First-principles data

Ge2SbGaS5 (P3m1)
functional: PET-OMat-S (machine-learned potential)
remark: doubtful: it includes the strain energy of another functional's geometry
formation energy: -0.28 eV/atom

TiGe2O6 (C222, no. 21), same cell size and shape as TiSi2O6
functional: DFT-PBE
remark: doubtful
mean distance to the nearest neighbour: 1.722 Å
mean distance from the Ge site to its 4 nearest neighbours: 1.718 Å

wurtzite MgO (P63mc)
functional: HSE06@PBE
calculated smallest direct gap: 5.066 eV
experiment: MgO (Fm-3m): band gap = 7.8 eV

WMoO5 (C2/m), C2/m order with 86% unlike pairs
functional: PET-OMat-S (machine-learned potential)
volume: 14.1 Å³/atom